Calculated properties

| compound | symmetry | system | method | remark | result | expt. |
|---|---|---|---|---|---|---|
| SiP (silicon phosphide) | - | 2D form, parallel bilayer, P-on-P stacking | vdW-DF3-opt2 | - | binding energy per unit area between the two layers 0.204 J/m2 | - |
| CuInSe2 | P-4m2 | - | PET-MAD-S 1.6 (machine-learned potential) | - | C44 30.36 GPa; Poisson's ratio (Voigt–Reuss–Hill average) 0.339; longitudinal sound speed in the polycrystalline material 3.917 km/s; shear sound speed (polycrystalline) 1.935 km/s; Debye characteristic temperature from elastic data 222.4 K | CuInSe2 (I-42d): Poisson's ratio = 0.35 (polycrystal, 295 K, from pulse-echo speeds of sound), longitudinal speed of sound = 4.143 km/s (polycrystal, 295 K, ultrasonic pulse-echo); CuInSe2 (chalcopyrite, I-42d): Debye temperature = 218 K; CuInSe2 (diamond-like, I-42d): transverse speed of sound = 2.1 km/s (literature experiment) |
| ordered Mo3Mg0.5Cd0.5 | Pm-3 | superlattice, 1/1 stacking | DFT-LDA | doubtful: it includes the strain energy of another functional's geometry | heat of formation 0.32 eV per atom | - |
| Ta-Cr-Co compound Ta2Cr3Co | R-3m | - | GGA-PBEsol | doubtful | net spin moment 0.13 μ_B/atom | - |
| MgGeP2 (magnesium germanium phosphide) | R3m | - | PET-MAD-S 1.6 (machine-learned potential) | - | volume per atom 22.6 A^3/atom | - |
| Yb-Pd-Pt-Pb compound YbPdPtPb | P4/mmm | superlattice, 2/2 stacking | r²SCAN | doubtful: two programs disagree under PBEsol | density ρ 14.36 g cm⁻³; mean nearest-neighbor separation 2.892 Å; unit-cell parameter c 16.85 Å; mean interatomic distance between palladium and its 12 nearest neighbouring atoms 2.900 Å | - |
| Sc2IrCo | Fm-3m | - | MACE-MPA-0 (machine-learned potential) | - | volume per atom 16.2 A^3/atom | - |
| CrMoP2 (chromium molybdenum phosphide) | P-6m2 | superlattice, 2/2 stacking | GGA-PBEsol | - | calculated bandgap energy 0.00 eV | - |
| TlInSb4 | P6/mmm | 1 + 1 superlattice | PET-MAD-S 1.6 (machine-learned potential) | - | heat of formation 0.12 eV per atom | - |
| TiPdSi (titanium palladium silicide) | Pnma | - | GGA-PBEsol | - | volume per atom 14.4 A^3/atom | - |
| KNaCu2Se2 | P-3m1 | - | LC-ωPBE | - | calculated bandgap energy 6.10 eV | - |
| NbS2 | P63/mmc | - | rVV10 | - | heat of formation -1.16 eV per atom | NbS2 (phase not stated): formation enthalpy = -356 kJ/mol (298.15 K) |
| FeCl2 | - | sheet | r2SCAN+rVV10 | - | net spin moment 1.33 μ_B/atom | - |
| YSeS | Pmmm | superlattice, 1/1 stacking | r²SCAN | - | mean nearest-neighbour distance of S 2.400 Å | - |
| Cs2NiRhS4 (cesium nickel rhodium sulfide) | P2/c | superlattice, 2/2 stacking | HSE | - | net spin moment 0.12 μ_B/atom | - |
| La-Ag-Al-Pb compound LaAg2AlPb | P4/mmm | superlattice, 2/2 stacking | r²SCAN | - | volume per atom 24.0 A^3/atom | - |
| Ga2S2Te | I41md | - | r2SCAN+rVV10 | - | heat of formation -0.72 eV per atom | - |
| Mg4RhNiAuAg | R3m | superlattice, 1/1 stacking | r²SCAN | - | DOS near E_F (about ±0.4 eV) 0.426 states/eV per atom | - |
| A15 Nb3Te | - | - | r2SCAN+SOC | - | heat of formation -0.23 eV per atom | - |
| Ba2Sr2Pt2AuZn | P-6m2 | superlattice, 2/2 stacking | EV93 | - | DOS near E_F (about ±0.4 eV) 0.666 states/eV per atom | - |
| Mn-Ni-Pd-Al compound Mn2NiPdAl4 | Pmmm | superlattice, 2/2 stacking | GGA-PBEsol | - | heat of formation -0.51 eV per atom | - |
| HfNbSe2Te2 | P3m1 | - | rMGGAC | - | calculated bandgap energy 0.00 eV | - |
| Cd-Hf-Pd compound CdHfPd2 | Fm-3m | - | HSE | - | calculated bandgap energy 0.00 eV | - |
| Cu2Ni2InSb (copper nickel indium antimonide) | P-4m2 | superlattice, 2/2 stacking | vdW-DF-cx | - | DOS near E_F (about ±0.4 eV) 0.726 states/eV per atom | - |